DFT results

Crystal  Symmetry  Theory  Remark  Volume [Å³ per atom]  observed
1:2 ordered perovskite barium magnesium tantalate  -  PBE+D3  -  13.7  volume = 13.65 Å³/atom (diffraction)
Ga$_{3}$Sc$_{5}$  #193  MS2  -  20.8  -
Ca$_{5}$B$_{3}$O$_{9}$F  #8  SCAN  -  12.5  volume = 12.59 Å³/atom (diffraction)
EuK$_{2}$GeSe$_{5}$  #14  RPBE  it relaxed far from the starting structure  32.5  volume = 29.22 Å³/atom (167 K, diffraction)
CaCl2-type calcium bromide  -  r²SCAN+rVV10  -  32.1  volume = 32.74 Å³/atom (diffraction)
portlandite (calcium hydroxide)  -  HSE06  -  11.2  volume = 11.04 Å³/atom (diffraction)
δ-dinickel silicide  -  PBE  -  11.0  volume = 10.92 Å³/atom (diffraction)
ordered In$_{0.5}$Al$_{0.5}$P  #122  B3LYP  -  23.6  -